Computed values

A (001) slab of pseudobrookite Ti$_2$MgO$_5$ (thickness t = 15.2 Å) was studied in GGA-PBE, where its calculated direct band gap equals 2.552 eV. In experiments on bulk Ti2MgO5 (pseudobrookite, Cmcm), the band gap is 3.4 eV.
A two-dimensional crystal of MoSTe in No. 164 (3-layer) was studied in PBE+D3(BJ) (remark: doubtful: the gap is so narrow that the bands may be crossed or inverted), where its calculated direct band gap equals 1.342 eV.
The (100) surface of In2O3 in C2/m (11.6 Å film) was studied in HSE06@PBE, where its calculated direct band gap equals 2.077 eV. In experiments on In2O3 (Ia-3), the optical gap is 3.75 eV (direct, undoped).
GeSiO$_4$ in No. 4 was studied in PBE0@PBE, where its calculated direct band gap equals 6.499 eV.
a (100)-oriented BeCdSn<sub>2</sub>P<sub>4</sub> surface in I-4 (film thickness 14.2 Å) was studied in HSE06@PBE, where its calculated direct band gap equals 0.720 eV.
Within GLLB-SC, a (001) slab of SnGeO$_4$ in No. 113 (thickness t = 12.2 Å) is found to have a calculated direct band gap of 2.014 eV.
Within HSE06 hybrid DFT, a (110) slab of thortveitite-type V$_2$Zn$_2$O$_7$ (thickness t = 10.1 Å) is found to have a calculated direct band gap of 3.972 eV.
The (110) surface of zinc-blende CdS in F-43m (8.3 Å film) was studied in HSEsol, where its calculated direct band gap equals 2.563 eV. As measured, bulk CdS (zincblende, F-43m) has a band gap of 2.4 eV (300 K, direct).
Within GLLB-SC, a (100) slab of Ga$_6$P$_5$As in No. 5 (thickness t = 11.8 Å) is found to have a calculated direct band gap of 2.057 eV.
In$_2$TeSe in No. 160 was studied in HSE06 hybrid DFT, where its calculated direct band gap equals 0.662 eV.
A (11-20) slab of Cd$_2$PI in No. 156 (thickness t = 4.3 Å) was studied in revTPSS, where its calculated direct band gap equals 2.787 eV.
A (10-10) slab of layered hexagonal AlN (thickness t = 14.3 Å) was studied in r2SCAN+rVV10, where its calculated direct band gap equals 2.138 eV. Experiment gives AlN (F-43m) a smallest direct gap of 5.93 eV (film, spectroscopic ellipsometry).